Computed values

DFT (PBEsol) run on Mg2TiGa (space group P4/mmm, tetragonal) finished: bulk resistivity at room temperature = 18.2 uOhm cm
r²SCAN+SOC run on TiPt2Ge3 (space group Pm, monoclinic) finished: DOS near E_F (about ±0.2 eV) = 0.483 states/eV per atom
MS0 run on Ag2CdGeTe3Se (space group Cm, monoclinic) finished: E_form = -0.20 eV/atom
WC run on NbPtAl2 (space group P4/mmm, tetragonal), uniaxial strain ∥ [001]: -1.5% finished: atomic volume = 15.4 A^3/atom
DFT (PBEsol) run on LiSrAs (space group P63/mmc, hexagonal) finished: E_form = -1.04 eV/atom
HSE03 run on CaZrN2 (space group R-3m, rhombohedral) finished: calculated energy gap = 1.22 eV
vdW-DF3-opt2 run on CaCuZnAl (space group R3m) finished: atomic volume = 19.5 A^3/atom
N12 run on CsRbSbF5 (space group Amm2, orthorhombic), biaxially strained by -0.8% in the (100) plane finished: calculated lowest direct band-gap energy E_dir = 5.053 eV
DFT (PBEsol) run on LaNbO4 (space group P2/c, monoclinic) finished: frequency of the lowest Γ-point optical mode (negative values denote imaginary frequencies) = 111.0 cm^-1, average high-frequency dielectric constant = 5.006, directionally averaged long-wavelength refractive index = 2.237; vs lab value: LaNbO4 (fergusonite, C2/c): refractive index 2.187 (single crystal, greatest principal value)
PBEsol+SOC run on TaV4CN4 (space group P3m1, trigonal) finished: DOS near E_F (about ±0.2 eV) = 0.440 states/eV per atom
PBEsol+U run on PrMn2Ge2 (space group I4/mmm) finished: electron spin polarization in an energy window around E_F = -19.95 %, largest local magnetic moment (spin contribution) = 1.985 μ_B; vs lab value: ordered moment 2.8 μB (for Mn, 2 K, neutron diffraction)
DFT (r2SCAN) run on Ca4AuCu (space group I422, tetragonal), biaxially strained by -2% in the (001) plane finished: lattice parameter a = 7.086 Å, unit cell dimension c = 6.755 Å, crystal density = 4.120 g/cm³, average nearest-neighbour interatomic distance = 3.095 Å, smallest first-neighbour distance of copper = 3.095 Å, largest Cu–ligand distance in the first coordination shell = 3.378 Å